Crystal  Symmetry  System  observed  Theory  Volume [Å³/atom]
AlTaAs2I2  Pm  at 1 GPa  -  PBE+D3(BJ)  24.8
LuIn3  Pm-3m  -  volume = 23.59 Å³/atom (diffraction)  rev-vdW-DF2  23.9